Calculations on NiPt (Amm2) (-0.5% uniaxial strain along [001]) with WC yield a total magnetic moment per atom of 0.5 μB/atom. In the lab, unstrained Ni0.5Pt0.5 (alloy, Fm-3m) shows a saturation moment per atom of 0.22 μB (average moment per atom).

With DFT-HSE06, we obtain for C13H11Br2N2Sb (Cm) (+1.6% biaxial strain in the (001) plane, other dimensions held) a calculated band gap of 3.0 eV.

With DFT-PBEsol, we obtain for hexagonal CaAuAs (No. 187) (+2.4% uniaxial strain along [1-100]) a R at 589 nm of 46.64 %, an optical constant n at 589 nm of 3.691, an imaginary refractive index (589 nm) of 2.380, an optical constant n at 193 nm of 1.624 and an imaginary refractive index (193 nm) of 1.843.

With DFT (LDA), we obtain for monoclinic La₂W₂C₃ (No. 12) a calculated band gap of 0.0 eV.

Calculations on Cu2HgSnS4 (I-42m) (at 8 GPa) with evGW@r2SCAN yield a calculated band gap of 0.3 eV. In experiments on Cu2HgSnS4 (I-42m) at ambient pressure, the band gap is 0.83 eV (powder, UV/Vis/NIR diffuse reflectance).

Calculations on monoclinic BaSrMgGa₂P₄ (No. 8) with mBEEF yield an average electron effective mass of 0.34 m₀.

Calculations on cubic HfPo (No. 216) with DFT-HSE06 (remark: doubtful: it includes the strain energy of another functional's geometry) yield an energy relative to the NiAs-type phase of 896.9 meV atom⁻¹.

Calculations on RhCo2Pt2Al5 (P4/mmm) with HISS (remark: doubtful) yield a compression modulus of 172 GPa.

With DFT-PBEsol, we obtain for tetragonal WAu₄ (No. 87) (-2% uniaxial strain along [100]) (remark: doubtful: the average over energy may be far from the value at the Fermi level itself, and can even change the other way) a D(E) averaged from about 0.2 eV below to about 0.2 eV above EF of 0.943 states/eV per atom.

With DFT-PBEsol, we obtain for Cu3AsSe4 (P-43m) (-1% uniaxial strain along [001]) a calculated band gap of 0.0 eV. In experiments on unstrained Cu3AsSe4 (I-42m), the band gap is 0.88 eV (298 K).

With LAK, we obtain for rhombohedral Sn₃Si₄Ge₇ (No. 160) (R3m order with 29% unlike pairs) a volume per atom of 26 Å³/atom.

With HSE06@PBE, we obtain for trigonal ordered In₀.₅Ga₀.₅P (No. 156) (-4.5% biaxial strain in the (0001) plane) a calculated smallest direct gap of 1.417 eV. Experiment gives unstrained In0.5Ga0.5P (alloy, F-43m) a band gap of 1.9 eV (295 K).